Simulation summary

| Compound | Space group | Case | Theory | Remark | Result | experiment |
|---|---|---|---|---|---|---|
| Zr2Al4C5 | R-3m | - | DFT (r2SCAN) | - | average DOS within approximately ±0.4 eV of the Fermi level 0.151 states/eV per atom | - |
| BaRa3Te4 | Pm-3m | - | hybrid DFT (HSE06) | - | polycrystalline shear modulus in the Voigt-Reuss-Hill approximation 16.37 GPa; VRH Young's modulus 41.29 GPa; RaTe–BaTe mixing energy (Fm-3m endmembers as reference) 4.714 meV per atom; Voigt-Reuss-Hill Poisson ratio ν_VRH 0.261; longitudinal sound speed in the polycrystalline material 2.926 km s⁻¹; speed of sound (shear waves, polycrystal) 1.664 km s⁻¹ | - |
| CeMn4Cu3O12 | Im-3 | Li substituting for Cu, 1 in 6 | DFT (PBEsol) | - | average DOS within approximately ±0.4 eV of the Fermi level 0.557 states/eV per atom; spin polarization ratio near the Fermi energy -3.02 %; net spin magnetisation per cell 18.8 Bohr magnetons; max. atomic spin moment m_s 2.175 Bohr magnetons | - |
| ordered ScTe0.125Se0.875 | C2/m | - | DFT (r2SCAN) | - | theoretical density 5.101 g/cm3; mean nearest-neighbour distance 2.714 Å; lattice parameter a 26.96 Å; length of lattice vector b 3.856 Å; c-axis lattice parameter 6.726 Å; β (conventional cell) 104.4 ° | - |
| Ni3Mn2Ge | R-3m | - | DFT (PBEsol) | - | average DOS within approximately ±0.4 eV of the Fermi level 0.687 states/eV per atom; spin polarization ratio near the Fermi energy -20.78 %; max. atomic spin moment m_s 3.586 Bohr magnetons | - |
| InPt2Ba | P63/mmc | - | HISS | doubtful | average DOS within approximately ±0.4 eV of the Fermi level 0.303 states/eV per atom | - |
| Bi3SbTe6 | P21/m | - | hybrid DFT (HSE06) | - | calculated energy band gap 0.94 eV | - |
| (010) AuPtCa2 surface | P21/m | t_film = 4.4 Å | DFT (PBEsol) | - | surface energy per unit area 0.94 J/m^2 | - |
| Cr8Ru5 | R-3m | - | mBEEF | - | average DOS within approximately ±0.4 eV of the Fermi level 0.982 states/eV per atom | - |
| Ni2Pd3 | C2/c | neutral point defect V_Pd (next to 6 Ni and 6 Pd), 30-site supercell, μ_Pd at the Pd-rich limit | hybrid DFT (HSE06) | doubtful: it includes the strain energy of another functional's geometry | ΔE_f 1.01 eV | - |
| Sc3In2Ga2N7 | R3m | - | DFT (PBEsol) | - | calculated largest E_g near the Fermi energy 1.617 eV; calculated E_LUMO − E_HOMO 1.617 eV | - |
| (010) HgMg2Se3 surface | Cc | t_film = 19.1 Å | DFT (r2SCAN) | - | IP 6.29 eV | - |
| Al5N4As | Cm | neutral Al vacancy (next to 3 N), 30-atom cell, from the pure elements | DFT (PBEsol) | - | ΔE_f 4.60 eV | - |
| Te | Pm-3m | (110) surface, 8.9 Å film | DFT (PBEsol) | - | surface energy per unit area 0.37 J/m^2 | - |
| M'-TaYO4 | P2/c | point defect Se_O (4-fold site), Se doping level: 12.5% | vdW-DF3-opt2 | - | calculated largest E_g near the Fermi energy 2.999 eV; calculated E_LUMO − E_HOMO 2.999 eV | TaYO4 (P2/c): optical gap = 5.1 eV (at an unstated temperature, from absorption and luminescence, on a powder) |
| TaCo2Al5 | I4/mmm | (100) surface, 3.9 Å film | PET-OMat-S (machine-learned potential) | - | surface energy per unit area 1.97 J/m^2 | - |
| PdCo3 | I4/mmm | point defect Cu_Co (site 2 of 2), Cu doping level: 16.7% | DFT (LDA) | - | average DOS within approximately ±0.4 eV of the Fermi level 1.184 states/eV per atom; spin polarization ratio near the Fermi energy -66.98 %; net spin magnetisation per cell 9.06 Bohr magnetons; max. atomic spin moment m_s 1.737 Bohr magnetons | - |
| Cu8Ru3 | C2/m | point defect Ag_Ru (next to 11 Cu and 1 Ru), substitution level 1/9 | hybrid DFT (HSE06) | doubtful: it includes the strain energy of another functional's geometry | ΔE_sub -0.44 eV | - |
| yuanjiangite (SnAu) | - | point defect Be_Au, substitution level 1/16 | DFT (PBEsol) | - | average DOS within approximately ±0.4 eV of the Fermi level 0.342 states/eV per atom | - |
| Mo3TaCN | Imm2 | - | DFT (r2SCAN) | - | lattice parameter a 4.310 Å; length of lattice vector b 4.333 Å; c-axis lattice parameter 8.011 Å; theoretical density 10.98 g/cm3; mean nearest-neighbour distance 2.095 Å; minimum interatomic distance 2.087 Å | - |
| SnPtS2Se2 | Cm | sheet, 1 layer | r2SCAN+D3(BJ)-ATM+SOC | doubtful | electron affinity 4.57 eV | - |
| CuCoIrSi | F-43m | neutral point defect Cu_Ir, 32-atom simulation cell | DFT (PBEsol) | - | average DOS within approximately ±0.4 eV of the Fermi level 0.640 states/eV per atom | - |
| (110) Fe4RuTi5 surface | P4/mmm | t_film = 8.3 Å | DFT (r2SCAN) | - | surface energy per unit area 2.90 J/m^2 | - |
| CsF2 | I4/mmm | neutral point defect Cs_i, 30-atom simulation cell | DFT (r2SCAN) | - | net spin magnetisation per cell 1 Bohr magnetons; max. atomic spin moment m_s 0.473 Bohr magnetons | - |
| AuPd5Fe2 | Pbam | - | DFT (r2SCAN) | - | lattice parameter a 5.482 Å; length of lattice vector b 10.96 Å; c-axis lattice parameter 3.925 Å | - |
| In2ZnCu2Se4S | Cm | - | MACE-MPA-0 (machine-learned potential) | - | speed of sound (shear waves, polycrystal) 1.995 km s⁻¹; Debye temperature derived from elastic moduli 229.8 K | - |
| (11-20) PtCo2Ir surface | R-3m | t_film = 6.6 Å | DFT (r2SCAN) | - | surface energy per unit area 2.27 J/m^2 | - |
| YCuMnGe2 | I-4m2 | neutral Cu vacancy, 25-atom cell, from the pure elements | hybrid DFT (HSE06) | doubtful: it includes the strain energy of another functional's geometry | ΔE_f 1.04 eV | - |
| TaLaBa2O6 | R-3 | point defect Zr_La, substitution level 1/4 | optB88-vdW | doubtful: it includes the strain energy of another functional's geometry | ΔE_sub 0.66 eV | - |
| BiAs3Se6 | P21/m | point defect Br_Se (site 2 of 6), substitution level 1/24 | PET-OMat-S+D3(BJ) (machine-learned potential) | - | ΔE_sub -0.60 eV | - |
| (010) AlIn3N3P surface | Cm | t_film = 10.7 Å | LAK | - | electron affinity 4.03 eV | - |
| BiSc2SbO8 | Cmmm | - | HISS | - | calculated minimum direct band gap 3.188 eV | - |